At the PBEsol level, ordered Sn0.5Ge0.5S2 (I-4, tetragonal) shows a volume per atom of 25.4 Å³ per atom.
According to PBE, ordered MgSe0.25Te0.75 (P3m1, trigonal) ((0001) plane strained biaxially by +1.5%) has a volume per atom of 33.0 Å³ per atom.
According to PBE, Ru6PdNiSi4 (Pm, monoclinic) ((001) plane strained biaxially by -0.75%) has a volume per atom of 13.1 Å³ per atom.
At the MACE-MPA-0 (machine-learned potential) level, Tl2Ga2SbBi3 (Pm, monoclinic) shows a volume per atom of 30.5 Å³ per atom.
At the r²SCAN level, WTaCSi (R3m, rhombohedral) shows a volume per atom of 13.5 Å³ per atom.
According to PBEsol, Co3Ge2S2 (R-3m) (-2.4% uniaxial strain along [0001]) has a volume per atom of 13.1 Å³ per atom.
At the MACE-MPA-0 (machine-learned potential) level, In3Al3N4As2 (P3m1) (-0.75% biaxial strain in the (0001) plane) shows a volume per atom of 17.0 Å³ per atom.
According to PBE, ordered Hf0.4Ti0.6C (R-3m, rhombohedral) ((0001) plane strained biaxially by +1%) has a volume per atom of 11.3 Å³ per atom.
At the MACE-MPA-0 (machine-learned potential) level, Li4Mg (C2/m, monoclinic) ((001) plane strained biaxially by +1.5%) shows a volume per atom of 20.9 Å³ per atom.
According to MACE-MPA-0 (machine-learned potential), CoPdNi (P3m1, trigonal) ((11-20) plane strained biaxially by +3%) has a volume per atom of 13.2 Å³ per atom.
At the PET-MAD-S 1.6 (machine-learned potential) level, Ga3NPAs (Cm, monoclinic) shows a volume per atom of 17.6 Å³ per atom.
At the PBE level, HfZr2SiO8 (Pmm2, orthorhombic) shows a volume per atom of 11.0 Å³ per atom.
At the LDA level, ordered CdSe0.2Te0.8 (I-4, tetragonal) (+4.5% uniaxial strain parallel to [110]) shows a volume per atom of 32.5 Å³ per atom.
According to r2SCAN+rVV10, Si4Ge3C (P-43m) has a volume per atom of 17.9 Å³ per atom.
According to PBEsol, hexagonal InGaO3 (P6_3/mmc, hexagonal) (+0.5% uniaxial strain parallel to [0001]) has a volume per atom of 11.6 Å³ per atom. As measured, unstrained InGaO3 (P63/mmc) has a volume of 11.42 Å³/atom (diffraction).
According to r²SCAN, KLaSn2Se6 (P4/mmm) has a volume per atom of 29.2 Å³ per atom.
According to PET-MAD-S 1.6 (machine-learned potential), Au2InGaO4 (C2/m, monoclinic) (-3% uniaxial strain parallel to [001]) has a volume per atom of 13.2 Å³ per atom.
At the r²SCAN level, AlB2Sb3 (Cmc2_1, orthorhombic) (external pressure of 16 GPa) shows a volume per atom of 18.5 Å³ per atom.
At the PBE level, ordered Hf0.4Ti0.6N (C2/m, monoclinic) (+1.5% uniaxial strain parallel to [001]) shows a volume per atom of 10.6 Å³ per atom.
According to PBE, Ag2InGaS4 (I-4, tetragonal) (-2.4% uniaxial strain parallel to [001]) has a volume per atom of 23.5 Å³ per atom.
At the r²SCAN level, TiN (titanium mononitride) (P6_3/mmc, hexagonal) shows a volume per atom of 9.5 Å³ per atom. As measured, TiN (Fm-3m) has a volume of 9.51 Å³/atom (diffraction).
According to PBE, VCr (Pm-3m, cubic) has a volume per atom of 12.4 Å³ per atom.
At the PBEsol level, B2 rhodium aluminide (external pressure of 2.5 GPa) shows a volume per atom of 13.0 Å³ per atom.
At the PBE level, CaCH2O3Cl (C2/m) (+2% biaxial strain in the (001) plane) shows a volume per atom of 12.7 Å³ per atom. In the lab, unstrained CaCH2O3Cl (C2/m) shows a volume of 11.88 Å³/atom (diffraction).